Calculated properties

With revPBE, we obtain for LiCuPbN2 in No. 115 (P = 12 GPa) (remark: doubtful) a density of states N(E) averaged over approximately E_F ± 0.2 eV of 0.109 states/eV per atom. Calculations on SrSc2NbO6 in R32 (at 1.5 GPa) with BLYP yield a volume of 13 Å³ per atom. With PET-MAD-S 1.6+D3(BJ) (machine-learned potential), we obtain for Rb3Na2Br5 in No. 139 (+3% equibiaxial strain in (001)) a volume of 37 Å³ per atom. With DFT (PBE), we obtain for BeZnSe2 in No. 156 (sheared by +3% between the [0001] and [11-20] axes) a total energy per atom referenced to zero strain of 1.733 meV/atom and a shear component of the stress tensor of 0.907 GPa. Calculations on CsLaTi2Se6 in No. 187 with DFT (PBEsol) yield a density of states N(E) averaged over approximately E_F ± 0.2 eV of 0.366 states/eV per atom. Calculations on LaScAl2O6 in No. 123 with DFT-LDA yield a calculated E_g^dir of 2.522 eV. With DFT (PBEsol), we obtain for SrCu2S2 in No. 139 (fixed BaCu2S2 cell) an elastic stiffness constant C33 of 110.3 GPa, an elastic stiffness constant C44 of 7.10 GPa and a ν_H of 0.358. Calculations on bcc iron with MEAM (force field) yield a volume of 12 Å³ per atom. As measured, it has a volume of 11.77 Å³/atom (300 K, diffraction). With DFT (PBE), we obtain for Ti6AlSiC4 in No. 187 an E_form of -0.8 eV atom⁻¹. Calculations on BaMnSb2 in No. 139 (P = 1.5 GPa) with r2SCAN+rVV10 yield a magnetic moment of 0.0 Bohr magnetons per atom. With HSE06 hybrid DFT, we obtain for Sc2InAlO6 in No. 146 a calculated E_g^dir of 5.481 eV. With DFT (PBE), we obtain for tantalum pentoxide in No. 139 (remark: doubtful: it includes the strain energy of another functional's geometry) an E_form of -2.7 eV atom⁻¹. When Ta2O5 (phase not stated) is measured, the formation enthalpy is -489 kcal/mol (298 K).